DD-r2SCANH with spin-orbit coupling gives SrCd3O4 in No. 44 a theoretical Eg of 2.10 eV.

r2SCAN+U gives WMo2O6 in P42/mnm (remark: without LO-TO splitting) an ω_max(Γ) of 819 cm-1.

r2SCAN with independent particles and HSE06's gap predicts that hexagonal La2O3 in No. 164 has an Abbe number (νd) of 38.2, a polarization anisotropy of the absorption onset of 0.17 eV, an ε∞ (IPA) of 4.15, a maximum theoretical power conversion efficiency (PCE) of a solar absorber layer 500 nm thick of 0.0 % and an absorption coefficient at 589 nm of 0.00 per μm. Measurements on it find an electronic permittivity of 4 (from refractive index squared).

r2SCAN+U predicts that the (11-3) face of Ba3MoO6 in No. 14 has an ionization potential of 5.23 eV.

DFT (r2SCAN) predicts that Sc2ZnSi3 in No. 69 has a density ρ of 3.96 g cm⁻³, an energy above the convex hull of competing phases of 67 meV/atom, an E_coh of 4.44 eV atom⁻¹ and a DOS at the Fermi level of 0.20 per eV per atom.

DFT (r2SCAN) predicts that β-NaFeO2-type LiGaS2 has a density ρ of 2.91 g cm⁻³, an energy above the convex hull of competing phases of -103 meV/atom and an E_coh of 3.76 eV atom⁻¹. Experiment gives LiGaS2 (Pna21) a density of 2.94 g/cm³ (calculated X-ray density).

Boltzmann equation in r2SCAN+U+rVV10, with Mo's mass set to 300 gives VMoO5 in P4/n (temperature: 300, mass of: Mo, mass: 300.0) (remark: without scattering by spins) a r2SCAN+U Boltzmann-transport lattice thermal conductivity κ_lat at 300 K, averaged over x, y and z, with the mass of one element artificially changed of 5.24 W/(m·K), a largest principal value of the r2SCAN+U BTE lattice thermal conductivity tensor at 300 K after mass substitution on one element of 6.51 W/(m·K), a lowest directional κL at 300 K (r2SCAN+U, phonon BTE, one element's mass altered) of 2.72 W/(m·K), a r²SCAN+U Boltzmann-transport phonon thermal conductivity anisotropy factor (maximum/minimum) at 300 K with one element's atomic mass altered of 2.40, an isotopically pure κ_lat at 300 K (orientational average, phonon BTE, r²SCAN+U, mass substitution on one element) of 5.41 W/(m·K) and an a-axis lattice thermal conductivity at 300 K (BTE, r2SCAN+U, atomic mass of one element modified) of 6.51 W/(m·K).

r2SCAN+U predicts that MgCoO2 in P21/m has a volume per atom of 9.5 A^3/atom.

DFT (r2SCAN) predicts that In3Te2 in No. 166 has a density ρ of 6.14 g cm⁻³, an energy above the convex hull of competing phases of 139 meV/atom, an E_coh of 2.59 eV atom⁻¹ and a DOS at the Fermi level of 0.33 per eV per atom.

r2SCAN+rVV10 predicts that Bi3Cu2Sb3O14 in No. 166 (remark: the magnetic order is undecided) has a magnetization M of 0.09 Bohr magnetons per atom.

hybrid DFT (HSE06) predicts that Ba2CuO2I in No. 11 has a volume per atom of 28.7 A^3/atom. Experiment gives it a volume of 28.10 Å³/atom (diffraction).

r2SCAN+rVV10 gives Sc7Ga2Te2 in No. 44 a B0 of 74 GPa.

DFT (r2SCAN) gives the (110) surface of VPt8 in I4/mmm a surface energy per unit area of 1.87 J/m².

r2SCAN, from the optical spectrum gives Ba2Tl3Sn in No. 8 a Drude plasma frequency of 2.65 eV.

r2SCANh gives K5Li3Ti8O8(AsO4)8 in P1 a volume per atom of 14.4 A^3/atom.

Meep, on r2SCAN gives Hf3CN2 in No. 71 an extinction ratio of the wire grid at 365 nm of 6.6 dB and a 365 nm transmittance as a wire-grid polarizer of 74 %.